free-standing (10-10) film of 2 cation layers cut from hexagonal (P-3m1) La2O3, pristine surface, indexed using lattice parameters 3.9, 3.9 and 6.1 Å by r2SCAN+rVV10 (remark: the same calculation in HSE06 missed its lab check; it may have no barrier to the lower form; only metastable; the k-mesh can miss a band edge) → IP (bulk VBM, average of both sides) 5.92 eV
Pd diffusion in bulk fcc Au by DFT-r2SCAN (remark: this method missed its lab check) → migration energy of the Pd–vacancy pair on Au sites 0.95 eV
borophosphosilicate glass (Si$_{28}$B$_6$P$_4$O$_{75}$, B:P:Si = 3:2:14), reaction B-O + HF → B-F + H-O of one molecule with one B-O bond, for one 1.35 Å bond taken as typical, with O (linking 1 B and 1 Si at 142°) displaced from the attacked B (3-fold coordinated by O) by rev-vdW-DF2 on r2SCAN+rVV10 geometries (remark: not checked against measurements; the glass is a bond-switching model) → pre-reactive complex energy relative to the separated reactants (free molecule and empty glass) -0.40 eV
reaction Ru(Me-amd)2* + H* → Ru(Me-amd)* + HMe-amd* on Ru(0001), HMe-amd: N,N'-dimethylacetamidine, Me-amd: N,N'-dimethylacetamidinate by RPBE//rev-vdW-DF2 (remark: this method puts whole depositions too far uphill) → reaction energy for separately adsorbed reactants and products -0.06 eV
anatase polymorph of TiO$_2$ with 1 O-site vacancy and substitution of 2 Ti by Sc per 12 formula units, most stable configuration found, fully relaxed cell, P1 symmetry by r2SCAN+rVV10 (remark: not checked against measurements) → average distance from Ti to its bonded neighbors 1.919 Å, effective number of neighbours coordinating titanium 5.4, average distance from Sc to its bonded neighbors 2.078 Å, effective number of neighbours coordinating scandium 5.9
the fcc Cu(111) / Al-terminated Cmmm Al2Ti(001) junction, listed from the bottom up, matched at 18:4 surface cells, strained by up to 2.5%, each crystal's close-packed rows turned from the last one's by 2° by RPBE (remark: the same calculation in r2SCAN missed its lab check; an idealized interface) → W$_{adh}$, Al$_2$Ti on Cu 2.35 J/m2
diamond-cubic Ge (space group Fd-3m), As on Ge's site next to B on Ge's site, at the measured lattice, charge 0, atom: B with 3 Ge at 2.15 Å and 1 As at 2.18 Å, part of the defect by DFT-r2SCAN → ground-state Bader charge of B -0.17 e
zinc-blende SiGe (space group F$\bar{4}$3m), Si vacancy neighboring a C-for-Si substitution, an ordered alloy, charge -1, spin 1/2, about Cs symmetry, nucleus: Si with 4 Ge at 2.39 to 2.45 Å, 2.42 Å from the atom with the most spin, mean of 2 alike by PBEsol on HSE06 geometries (remark: the ground state is unsure; may be spin-contaminated; the isotropic part lacks core polarization) → ²⁹Si isotropic hyperfine coupling constant -6.56 MHz, anisotropic ²⁹Si hyperfine constant b (A∥ = a + 2b) -1.58 MHz
Mo$_2$N (space group I4$_1$/amd) by optB86b-vdW on r2SCAN geometries → formation energy -0.39 eV per atom [measured: formation enthalpy -81.9 kJ/mol, or -0.283 eV per atom (at 298 K, by combustion calorimetry)]
gaseous CH3C(CH3)NC(CH3)O, 10 Pa diluted in 100 Pa N$_2$ by unimolecular rate theory on PBE0-D3(BJ) (remark: the same calculation in ωB97M-V missed its lab check on main-group rates; faster routes may be missing) → log10 of the upper-bound overall first-order rate of one-step unimolecular decomposition in s⁻¹ at 100 °C -21.4, log10 of the upper-bound overall first-order rate of one-step unimolecular decomposition in s⁻¹ at 200 °C -12.8, log10 of the upper-bound overall first-order rate of one-step unimolecular decomposition in s⁻¹ at 300 °C -7.2, log10 of the upper-bound overall first-order rate of one-step unimolecular decomposition in s⁻¹ at 400 °C -3.2, T(k$_{tot}$,upper = 0.01 s⁻¹) for one-step unimolecular decomposition 440 °C
an isolated pair of neutral Se and Rh atoms, lowest electronic state found, relative to the separate atoms by scalar-relativistic MP2 (remark: not checked against measurements; far from CCSD(T), as second order isn't enough) → pair interaction energy at an interatomic distance of 1.5 Å 10.92 eV
Sc3OsC4 (space group C2/m), r2SCAN structure, axes b < c < a by PBEsol + Boltzmann transport with a constant mean free path (remark: not checked against measurements) → orbital contribution to the transverse MR ratio (3-axis avg., B·λ = 100 T·nm) 2.3 %, orbital contribution to the transverse MR ratio (3-axis avg., B·λ = 1000 T·nm) 63 %, orbital LMR at B × MFP = 100 T nm (mean of three axes) 1.3 %, orbital LMR at B × MFP = 1000 T nm (mean of three axes) 21 %
H at the asymmetric 104° grain boundary (2 -3 5)/(-1 0 -1) in MnP-type NiSi, lowest arrangement found, 3.16 solute atoms per nm² by DFT-r2SCAN (remark: the solute changed the boundary's structure; may depend on the cell's size) → nearest-neighbour H–Ni spacing (minimum) 1.53 Å, average atoms-in-molecules (AIM) charge of the H solutes -0.38 e, average Voronoi volume of the H solute atoms 9.5 Å3
gaseous CH2FCl⁻, doublet, in loosely held pieces, anion of: chlorofluoromethane by ωB97X-D3(BJ) → minimum internuclear distance r$_{min}$(C–H) 1.085 Å, d(C–F) 1.359 Å, d(C–Cl) 3.504 Å
Pt (space group Fm$\bar{3}$m), S adatom on the (111) surface, stepped (557) without reconstruction, close-packed A step with fourfold microfacet, 13.6 Å terrace width, 8.3 Å of step per S by DFT-PBEsol (remark: not checked against measurements) → step-edge binding energy E$_b$ (most favourable terrace site to most favourable step site, positive for attraction to the step) 0.15 eV, change in step energy per unit length on moving S from the terrace to the step -18 meV/Å, log10 of the step-to-terrace site occupancy ratio (most stable site of each, dilute Boltzmann estimate at 25 °C) 2.6, log10 of the step-to-terrace site occupancy ratio (most stable site of each, dilute Boltzmann estimate at 200 °C) 1.6, log10 of the step-to-terrace site occupancy ratio (most stable site of each, dilute Boltzmann estimate at 400 °C) 1.1
dissociative electron attachment to gas-phase Hf(SH)$_2$ yielding rearranged Hf(SH)⁻ and SH by B2GP-PLYP-D3(BJ)//ωB97X-D3(BJ) (remark: not checked against measurements) → thermochemical threshold at 0 K 1.34 eV
gas-phase reaction InH2(hmds) → InH2 + hmds, hmds: bis(trimethylsilyl)amido by ωB97M-V//PBE0-D3(BJ) (remark: not checked against measurements) → bond dissociation enthalpy at 298 K 346.0 kJ mol⁻¹, ΔG$_{rxn}$ at 298 K and 1 bar 291 kJ mol⁻¹, ΔG$_{rxn}$ at 500 K and 1 bar 253 kJ mol⁻¹, ΔG$_{rxn}$ at 700 K and 1 bar 217 kJ mol⁻¹
an adlayer of atomic Cl on Si-terminated TiSi(210) (axes b < c < a), 0.97 nm² cell by rev-vdW-DF2 (remark: at best metastable in rev-vdW-DF2; may be far too high, as forms that rebuild the surface were set aside) → work function at a coverage of 13.3 per nm² 5.71 eV, mean atoms-in-molecules (Bader) net charge per adsorbate at 13.3 per square nanometre -0.59 e
gaseous HfHCl3, name: trichlorohydridohafnium by ωB97X-D3(BJ) → energy of zero-point vibrations 0.269 eV, min. harmonic vib. freq. 92 cm-1, largest harmonic wavenumber 1813 cm-1
amorphous In-Zn-O with In:Zn = 1:1, O atom (bonded to 1 In and 3 Zn; 3.46 Å from the defect) at an O vacancy (charge +2; the missing O was bonded to 3 In and 1 Zn; nearest metals Zn at 2.1 Å, In at 2.4 Å, In at 2.6 Å, In at 2.7 Å and Zn at 2.8 Å) by HSE06 on r2SCAN geometries (remark: such values missed their lab check; a learned potential made the glass) → nuclear quadrupole coupling constant C_Q of ¹⁷O -1.69 MHz
MgO, C-for-O substitution, charge -1, spin 1/2, about D3d symmetry, nucleus: Mg with 5 O at 2.10 to 2.17 Å and 1 C at 2.11 Å, 2.11 Å from the atom with the most spin, mean of 6 alike by PBEsol on HSE06 geometries (remark: the isotropic part lacks core polarization) → isotropic part of the ²⁵Mg hyperfine tensor -7.06 MHz, dipolar hyperfine constant b(²⁵Mg) with A∥ = a + 2b -1.25 MHz
H$_2$O + SiCl(OSiH$_3$)$_3$ → SiH$_3$(OH) + SiCl(OH)(OSiH$_3$)$_2$ (in water), solutes in molecular (undissociated) form, 1 M in pure water, implicit solvation only by PBE0-D3(BJ)/SMD//B3LYP-D4 (remark: checked against only a few measurements) → Gibbs free energy of reaction at 25 °C 8.4 kJ mol⁻¹
Ta (space group Im-3m), jump of one host Ta atom into a neighboring Ta vacancy, 2.86 Å jump with fractional vector 0.5, 0.5, 0.5 by RPBE + a wind-force scattering model (remark: the same calculation in r2SCAN missed its lab check; its sign is often wrong in transition metals) → wind effective charge–resistivity product K for current along the hop direction (negative if the atom is pushed with the electrons) 100 μΩ-cm
non-crystalline SiO$_2$ with 4.1 surface OH groups per square nanometer, reaction O-H* + Ru(EtCp)2 → O-Ru(EtCp)* + EtCpH (Ru(EtCp)2 = bis(ethylcyclopentadienyl)ruthenium) at a full inhibitor layer of tris(dimethylamino)(methyl)silane (bound by SiMe(NMe2)3 + H* → SiC5H15N2* + C2H7N; 1.4 per nm²), 1.45 nm² supercell by r2SCAN+rVV10 (remark: not checked against measurements; one patch of a glass that a learned potential made; the slab has a lower form) → E$_{TS}$ relative to the separated reactants 1.55 eV, reaction barrier from the adsorbed state 2.45 eV, adsorbed-product state energy with respect to the isolated reactants 0.58 eV, ΔE, separated reactants → separated products 2.27 eV